formula	symmetry	case	functional	remark	result	lab value
GdGe2LaSn2	Pmm2	superlattice, 2/2 stacking	DFT (PBE)	-	calculated density 6.978 g/cm^3; mean nearest-neighbour distance 2.858 Å; length of lattice vector a 4.234 Å; unit cell dimension b 4.237 Å; c-axis length 18.01 Å; mean interatomic distance between lanthanum and its 12 nearest neighbouring atoms 3.469 Å	-
AlAs2P2Sb3	Pm	superlattice, 2/2 stacking	MACE-MPA-0 (machine-learned potential)	-	G_VRH 15.10 GPa; aggregate Young's modulus Y (VRH) 40.46 GPa; Hill-averaged Poisson ratio 0.340; polycrystalline longitudinal elastic wave velocity v_l 3.490 km/s; shear sound speed (polycrystalline) 1.719 km/s; Debye temperature from elastic constants 197.7 K	-
CrNbP4Ta2	Pmm2	superlattice, 1/1 stacking	PET-OMat-S (machine-learned potential)	-	formation enthalpy -0.76 eV/atom	-
BaCaClN	R3m	-	r2SCAN+rVV10	-	formation enthalpy -1.74 eV/atom	-
ordered K0.25Na0.25Li0.5Cl0.5I0.5	R3m	superlattice, 1/1 stacking	PW91	-	hole effective mass (harmonic mean over directions) 0.817 m_e	-
ordered Si0.5Ge0.5Te0.5S1.5	P2	superlattice, 2/2 stacking	optB88-vdW	doubtful	hole effective mass (harmonic mean over directions) 1.740 m_e	-
ordered Sn0.5Ge0.5Se0.5Te0.25S0.25	Pm	superlattice, 1/1 stacking	DFT-LDA	doubtful	effective mass of electrons 0.25 m_e	-
Al2AsPS4Se4	P2	superlattice, 1/1 stacking	PBE+D3(BJ)	-	calculated density 3.302 g/cm^3; mean nearest-neighbour distance 2.227 Å; length of lattice vector a 5.922 Å; unit cell dimension b 8.490 Å; c-axis length 6.041 Å; β (conventional cell) 90.16 degrees	-
CdHgZn2S2Se2	P3m1	1 + 1 superlattice	r2SCAN meta-GGA	-	hole effective mass (harmonic mean over directions) 0.305 m_e	-
dhcp Pd	-	-	EAM (force field)	-	cell volume per atom 14.8 A^3/atom	Pd (Fm-3m): volume 14.75 Å³/atom (diffraction)
ZrTiTa2Si3Ge	Pm	1 + 1 superlattice	PET-MAD-S 1.6 (machine-learned potential)	-	formation enthalpy -0.39 eV/atom	-
GaSeTeTl	-	nanosheet	DFT-LDA	doubtful: it includes the strain energy of another functional's geometry	formation enthalpy -0.14 eV/atom	-
CN2Ta2Ti	Pm	-	DFT (PBEsol)	-	formation enthalpy -1.01 eV/atom	-
ordered In0.5Ga0.5Te	-	nanosheet, parallel-stacked bilayer with Te in the hollow position	PBE0+D3(BJ)-ATM	doubtful	E_vac − E_CBM 3.37 eV	-
TiW2	Fmmm	-	DFT (PBEsol)	-	cell volume per atom 15.7 A^3/atom	-
Al2Co2TiW	Imm2	superlattice, 1/1 stacking	r2SCAN meta-GGA	doubtful: it includes the strain energy of another functional's geometry	formation enthalpy -0.25 eV/atom	-
BaSrHfSnO6	F-43m	1 + 1 superlattice	SevenNet-0 (machine-learned potential)	-	formation enthalpy -2.83 eV/atom	-
Co2CuMgN	P4/mmm	superlattice, 2/2 stacking	DFT (PBE)	doubtful: the cell may not be fully relaxed	mean nearest-neighbour distance 2.062 Å; mean interatomic distance between copper and its 2 nearest neighbouring atoms 2.052 Å; mean interatomic distance between magnesium and its 2 nearest neighbouring atoms 2.053 Å	-
Ba2O6RuTi	P4/mmm	-	DFT-LDA	doubtful: it includes the strain energy of another functional's geometry	formation enthalpy -2.97 eV/atom	-
wurtzite AsGa	-	-	DFT (PBEsol)	-	bulk elastic modulus 71 GPa	AsGa (cubic, F-43m): bulk modulus 75 GPa
1T-HfS2	P-3m1	-	PBE+D3(BJ)	-	single-crystal elastic constant C44 12.78 GPa; Hill-averaged Poisson ratio 0.212	-
Cu2AgIn	P4/mmm	-	DFT (PBEsol)	-	calculated density 9.669 g/cm^3; mean nearest-neighbour distance 2.723 Å; length of lattice vector a 4.083 Å; c-axis length 3.604 Å; mean interatomic distance between copper and its 12 nearest neighbouring atoms 2.778 Å	-
InTe	-	nanosheet, bilayer, one layer rotated by 180°, Te directly above In	RPBE+D3(BJ)	-	E_vac − E_CBM 3.98 eV	-
AsGa4N2P	P21	superlattice, 2/2 stacking	DFT (PBEsol)	-	calculated E_g 0.00 eV	-